TeI4 in I41/amd
functional: DFT-PBE
lattice parameter a: 18.296 Å
unit-cell parameter c: 12.258 Å
observed: a = 16.12, c = 11.2 Å (tetragonal, X-ray diffraction)

A-type Pr2O3 in P-3m1
functional: DFT-PBEsol
lattice parameter a: 3.872 Å
unit-cell parameter c: 6.021 Å
observed: a = 3.86, c = 6.01 Å (D5_2 type)

Pd2In3 in #164
functional: DFT (LDA)
lattice parameter a: 4.486 Å
unit-cell parameter c: 5.448 Å
observed: a = 4.537, c = 5.508 Å

C15 CeAl2
functional: revTPSS
lattice parameter a: 7.891 Å
observed: a = 8.066 Å (single crystal, X-ray powder diffraction)